* CdSe [Fm-3m], (001) surface, 17.2 Å film: PBEsol+D3(BJ) E_vac − EF 5.2 eV
* PtSn4(001) surface [Ccce, No. 68], 9.6 Å thick: DFT-PBE E_vac − EF 4.2 eV [experimental value: PtSn4 (orthorhombic PtSn4, Ccce): work function = 4.7 eV (film, (010) face, photoemission secondary electron cut-off)]
* GeSc2Te4, Sb substituting for Ge in a sheet, 1 in 4: DFT-PBEsol E_vac − EF 4.6 eV
* alpha-TiO [C2/m], (010) surface, 8.3 Å film: DFT-PBE E_vac − EF 2.8 eV [experimental value: TiO (phase not stated): work function = 4.7 eV (photoemission spectroscopy)]
* carbon [R-3m, No. 166], 2D sheet, layer count 3: r²SCAN+rVV10 (remark: doubtful) E_vac − EF 4.3 eV [experimental value: C (graphene monolayer, P63/mmc): work function = 4.4 eV (monolayer, UPS)]
* MoGeSi [I4mm], (110) surface, 7.0 Å film: DFT-PBEsol E_vac − EF 4.2 eV
* RuIr(11-20) surface [P-6m2, No. 187], 5.4 Å thick: DFT-PBEsol E_vac − EF 4.8 eV
* BiSb3Se2Te4, Sb_Se^{×} defect (next to 1 Bi and 5 Sb) in a sheet, 20-atom host supercell: revPBE E_vac − EF 4.9 eV
* hcp cobalt(0001) surface [P6_3/mmc, No. 194], 17.8 Å thick: DFT-PBEsol E_vac − EF 5.1 eV [experimental value: work function = 5.2 eV (single crystal, (0001) face, angle-resolved photoemission)]
* VW2Si6(110) surface [Immm, No. 71], 8.8 Å thick: WC E_vac − EF 5.0 eV
* B2 cobalt aluminide(110) surface, 8.0 Å thick: DFT-PBE E_vac − EF 4.9 eV
* Li2Ga [Cmcm], (010) surface, 9.4 Å film: DFT (LDA) E_vac − EF 3.6 eV
* RuSeTe [Pmn21], (100) surface, 5.9 Å film: DFT-PBE E_vac − EF 4.8 eV
* body-centered cubic tantalum(110) surface, 14.1 Å thick: DFT-PBE E_vac − EF 4.7 eV [experimental value: work function = 4.8 eV (single crystal, (110) face, linear temperature fit extrapolated to 0 K, thermionic emission)]
* stage-1 LiC6(10-10) surface, 3.7 Å thick: PBE+D3(BJ) E_vac − EF 6.3 eV
* TiPt, (100)-oriented slab, ≈9 Å thick, Pt → Au substitution at the outermost Pt sites: DFT-r2SCAN E_vac − EF 4.6 eV
* Ca2SnGe, (010)-oriented slab, around 9 Å in thickness, indices relative to the ordered structure's axes, outermost Ca exchanged for Ba: DFT-PBEsol E_vac − EF 2.8 eV
* fluorite-type Al2Cu [Fm-3m], (110) surface, 12.3 Å film: DFT-PBE E_vac − EF 4.5 eV
* Au5Ag(100) surface [C2/m, No. 12], 21.5 Å thick: DFT-PBE E_vac − EF 5.1 eV
* TiGeSi(001) surface [C2/c, No. 15], 4.3 Å thick: DFT-r2SCAN E_vac − EF 3.8 eV
* HfZr2N3(10-10) surface [P-3m1, No. 164], 8.3 Å thick: DFT-PBEsol E_vac − EF 3.8 eV
* WRh3(0001) surface [P6_3/mmc, No. 194], 4.3 Å thick: DFT-PBE E_vac − EF 4.9 eV
* beta-tin(110) surface [I4_1/amd, No. 141], 4.2 Å thick: DFT-PBE E_vac − EF 4.4 eV [experimental value: Sn (β (white), I41/amd): work function = 4.42 eV (photoelectric)]
* TaNbN2(11-20) surface [P-6m2, No. 187], 4.4 Å thick: DFT-PBE E_vac − EF 4.1 eV